monoclinic BiLa4SbSe2 [No. 10] by PBEsol → formation energy from the elements -1.58 eV atom⁻¹
rhombohedral AlPt [No. 166] by LDA (remark: doubtful: it includes the strain energy of another functional's geometry) → formation energy from the elements -0.76 eV atom⁻¹ [lab value: AlPt (P213): formation enthalpy = -199.9 kJ/mol, or -1.036 eV/atom (quoted from the de Boer and Pretorius compilations)]
tetragonal AgPPt5 [No. 123] by SCAN (remark: doubtful: it includes the strain energy of another functional's geometry) → formation energy from the elements -0.23 eV atom⁻¹
Sc2Rh4ZnGe [R-3m] by LDA (remark: doubtful: it includes the strain energy of another functional's geometry) → formation energy from the elements -0.89 eV atom⁻¹
hexagonal Ag5Ta [No. 189] by HSE06 (remark: doubtful: it includes the strain energy of another functional's geometry) → formation energy from the elements 0.34 eV atom⁻¹
tetragonal AlInN4Sc2 [No. 99] by PET-OMat-S (machine-learned potential) → formation energy from the elements -1.12 eV atom⁻¹
monoclinic Au2CdS3SeSi [No. 8] by r2SCAN → formation energy from the elements -0.39 eV atom⁻¹
tetragonal Sc2SnTe4 [No. 119] by vdW-DF-cx → formation energy from the elements -0.88 eV atom⁻¹
Ti3Au3Zn3Al2Ga [P-1], P-1 order with 56% unlike pairs by PET-OMAD-S (machine-learned potential) → formation energy from the elements -0.40 eV atom⁻¹
trigonal C3HfMoSi [No. 156] by r2SCAN → formation energy from the elements -0.01 eV atom⁻¹
tetragonal Pd3Si4Y2Zn [No. 115] by PBEsol → formation energy from the elements -0.87 eV atom⁻¹
rhombohedral Hg2S5Zn3 [No. 160] by LDA (remark: doubtful: it includes the strain energy of another functional's geometry) → formation energy from the elements -0.70 eV atom⁻¹
V2TeSe6 [P-31m] by r2SCAN+D3(BJ) → formation energy from the elements -0.49 eV atom⁻¹
orthorhombic Ag3Nb5 [No. 35] by PET-OMat-S (machine-learned potential) → formation energy from the elements 0.11 eV atom⁻¹
tetragonal CuNi2Pt12 [No. 87] by SevenNet-0 (machine-learned potential) → formation energy from the elements -0.04 eV atom⁻¹
HfSc5Ru8In2 [P2/m] by PBEsol → formation energy from the elements -0.43 eV atom⁻¹
TiIr4Al3 [P4/mmm] by r2SCAN → formation energy from the elements -1.06 eV atom⁻¹
cubic Cu4Ga4La3 [No. 217] by r2SCAN → formation energy from the elements -0.46 eV atom⁻¹
rhombohedral CrSb2Se6 [No. 146] by HSE06 (remark: doubtful: it includes the strain energy of another functional's geometry) → formation energy from the elements -0.22 eV atom⁻¹
CuAsO4 [C2/m] by LDA (remark: doubtful: it includes the strain energy of another functional's geometry) → formation energy from the elements -1.05 eV atom⁻¹
monoclinic AlGa4Sb5 [No. 8] by PET-MAD-S 1.6 (machine-learned potential) → formation energy from the elements -0.24 eV atom⁻¹
monoclinic AlAsIn4P3Sb [No. 9], P1-ordered, unlike-pair fraction 100% by PBEsol → formation energy from the elements -0.20 eV atom⁻¹
rhombohedral Hg3PbTe4 [No. 160] by PET-OMAD-S (machine-learned potential) → formation energy from the elements -0.12 eV atom⁻¹
CoPtPdNi [P2/m] by r2SCAN+rVV10 (remark: doubtful: it includes the strain energy of another functional's geometry) → formation energy from the elements -0.02 eV atom⁻¹